marcasite-type FeSe2
functional: B3LYP
calculated band gap Eg: 1.94 eV
lab value: band gap 1.0 eV (orthorhombic)

trigonal Zr2GeSiO8 (P3), -1.5% strain applied along the [11-20] axis
functional: rigid-ion Morse (force field)
E_strain: 0.787 meV per atom
σ_uniaxial (tensile > 0): -0.639 GPa

monoclinic MoCrO3S3 (Pm)
functional: PBE+D3(BJ)
volume per atom: 20.6 Å3/atom

VGeSn (Fdd2)
functional: PW91
total magnetic moment per atom: 0.22 Bohr magnetons per atom

tetragonal CsCuVN2 (P-4m2)
functional: SevenNet-0 (machine-learned potential)
heat of formation: -0.20 eV per atom

tetragonal La2ScAlO6 (P4/mmm)
functional: CHGNet 0.3.0 (machine-learned potential)
lowest ω_opt(Γ) (< 0 if imaginary): -216.2 cm-1

tetragonal CuCrTe2 (P-4m2)
functional: SevenNet-0 (machine-learned potential)
elastic stiffness c44: 15.79 GPa
ν_VRH: 0.388
vL (polycrystal): 3.323 km/s
polycrystalline shear wave velocity: 1.419 km/s
Debye temperature derived from elastic moduli: 157.4 K

rhombohedral MgHgSeTe (R3m), -3% strain applied along the [1-100] axis
functional: WC
remark: doubtful: the gap is so narrow that the bands may be crossed or inverted
calculated smallest valence-to-conduction band gap at the same k-point: 0.082 eV

3C-SiC (F-43m), (111) biaxial strain, ε∥ = +3%, ε⊥ = 0
functional: GLLB-SC
harmonic mean of the directional hole effective masses: 0.647 m₀
lab value: unstrained SiC (3C, F-43m): hole mass 0.45 m_e

PbZnS2 (P3m1)
functional: r²SCAN
calculated band gap Eg: 1.12 eV

CrOF, two-dimensional structure
functional: r²SCAN
E_vac − E_VBM: 6.99 eV

trigonal HfMoSe3Te (P3m1), +2% (0001) biaxial strain
functional: rev-vdW-DF2
volume per atom: 24.2 Å3/atom

orthorhombic GaB5N4As2 (Amm2)
functional: PBE+D3(BJ)
crystal density: 3.645 g/cm3
average nearest-neighbour interatomic distance: 1.576 Å
unit-cell parameter a: 6.745 Å
lattice parameter b: 2.870 Å
c-axis lattice parameter: 15.52 Å
mean bond length between the As site and its 3 nearest neighbours: 1.908 Å

AgInPCl (P3m1), +4.5% biaxial strain in the (10-10) plane
functional: revPBE
lowest ω_opt(Γ) (< 0 if imaginary): 26.78 cm-1

tetragonal Sr2WO4 (I4/mmm)
functional: PET-OMat-S (machine-learned potential)
lowest ω_opt(Γ) (< 0 if imaginary): 78.25 cm-1

Sc3BTl (Pm-3m)
functional: MACE-MPA-0 (machine-learned potential)
volume per atom: 20.3 Å3/atom
lab value: volume 18.47 Å³/atom (diffraction)

trigonal PbZrNAs (P3m1), at 1 GPa
functional: rev-vdW-DF2
electronic DOS in a window of about ±0.2 eV centered on the Fermi energy: 0.411 states/eV per atom
mean magnitude of the group velocity on the Fermi surface: 6.997 10⁵ m/s

tetragonal Ba2SrTi3O9 (P4mm), +2.4% (001) biaxial strain
functional: rigid-ion Morse (force field)
remark: doubtful
E_strain: 9.370 meV per atom
mean in-plane stress (negative in compression): 4.804 GPa

tetragonal Cd4SnS3Te2 (I4mm)
functional: LDA
volume per atom: 23.0 Å3/atom

rhombohedral In2GaAlO6 (R3)
functional: LDA
remark: doubtful: it includes the strain energy of another functional's geometry
heat of formation: -2.32 eV per atom

theta-Al2O3 (C2/m), -3% (001) biaxial strain
functional: r²SCAN
calculated smallest valence-to-conduction band gap at the same k-point: 6.158 eV
lab value: unstrained Al2O3 (R-3c): band gap 8.8 eV

monoclinic AgHgAsS3 (Cc)
functional: HSE06@PBE
calculated band gap Eg: 2.12 eV
lab value: band gap 1.9 eV (powder)

cubic Ba2OsH6 (Fm-3m)
functional: HSE06@PBE
calculated smallest valence-to-conduction band gap at the same k-point: 3.405 eV

cubic SrScIr4 (F-43m)
functional: GGA-PBEsol
heat of formation: -0.42 eV per atom